DFT results

## cesium tin(IV) chloride(10-10) surface (space group P-3m1, No. 164), film thickness 6.2 Å
vdW-DF2 results
calculated minimum direct band gap: 2.855 eV
measured: bulk Cs2SnCl6 (vacancy-ordered double perovskite, Fm-3m): band gap = 3.9 eV

## Ga3AlN2P2(11-20) surface (space group R3m, No. 160), film thickness 5.3 Å
HSE06 results
calculated minimum direct band gap: 1.663 eV

## Na3Ca2TaO6(001) surface (space group Fddd, No. 70), film thickness 9.8 Å
HSEsol results
calculated minimum direct band gap: 3.914 eV

## aluminum niobate (space group P21212, No. 18)
HSE06 results
calculated minimum direct band gap: 4.207 eV

## Cs2SbOF5(100) surface (space group I4mm, No. 107), film thickness 6.3 Å
HSE06 results
calculated minimum direct band gap: 5.277 eV

## HfSnPtSe6 (space group Cm, No. 8), 2D sheet, thickness 1 layer
PBEsol results
calculated minimum direct band gap: 1.110 eV

## TlTaSe3 (space group Pnma), (010) surface, 7.2 Å film
HSE06 results
calculated minimum direct band gap: 2.385 eV

## half-Heusler ScNiBi (space group F-43m, No. 216)
HLE16 results
remark: doubtful: the gap is so narrow that the bands may be crossed or inverted
calculated minimum direct band gap: 0.804 eV

## LiLuTe2 (space group P-3m1, No. 164)
PBEsol results
calculated minimum direct band gap: 1.746 eV

## In3AsS3(010) surface (space group Cm, No. 8), film thickness 8.1 Å
HSE03 results
calculated minimum direct band gap: 2.179 eV

## CdSbSe2I (space group C2/m, No. 12)
HSE06 results
calculated minimum direct band gap: 1.793 eV

## Zr3TiO8(100) surface (space group Cmmm, No. 65), film thickness 10.1 Å
HSE06 results
calculated minimum direct band gap: 4.003 eV

## AuAlS2(001) surface (space group C2/c, No. 15), film thickness 11.7 Å
HSE12s results
calculated minimum direct band gap: 2.784 eV

## SrMg2As2(10-11) surface (space group P-3m1, No. 164), film thickness 6.8 Å
HISS results
calculated minimum direct band gap: 2.470 eV

## Cu2CdGeS3Se(010) surface (space group Cm, No. 8), film thickness 3.9 Å
r²SCAN+rVV10 results
calculated minimum direct band gap: 2.080 eV

## InAl3BAs5 (space group R3m, No. 160)
HISS results
calculated minimum direct band gap: 0.523 eV
hole eff. mass (directional harmonic avg.): 0.264 m_e

## RbK2I3(11-20) surface (space group P-3m1, No. 164), film thickness 12.6 Å
HSE06 results
calculated minimum direct band gap: 4.346 eV

## Sr2HfTe4(010) surface (space group Pbam, No. 55), film thickness 13.1 Å
HSE06 results
calculated minimum direct band gap: 1.446 eV

## Ba2Cu2Cd2S5 (space group C2/m), (100) surface, 6.6 Å film
HSE06 results
calculated minimum direct band gap: 2.101 eV
measured: bulk Ba2Cu2Cd2S5 (C2/m): band gap = 2.21 eV (UV-vis diffuse reflectance)

## MgAgInSe3(010) surface (space group Cm, No. 8), film thickness 4.2 Å
HSE06 results
calculated minimum direct band gap: 2.743 eV

## RhAsP(100) surface (space group P21/c, No. 14), film thickness 10.9 Å
HSE06 results
calculated minimum direct band gap: 0.403 eV

## Ba4CaF10(100) surface (space group I4/m, No. 87), film thickness 9.5 Å
HISS+SOC results
calculated minimum direct band gap: 6.462 eV

## In5As2Sb3(010) surface (space group Cm, No. 8), film thickness 4.5 Å
HSE12 results
calculated minimum direct band gap: 2.224 eV
measured: bulk InAs0.4Sb0.6 (alloy, F-43m): optical gap = 0.1 eV (298 K, approximate composition of gap minimum; may be raised by Moss-Burstein shift, optical absorption)

## Hg2Zn3S4Se(100) surface (space group I-4m2, No. 119), film thickness 7.9 Å
HSE06 results
calculated minimum direct band gap: 2.159 eV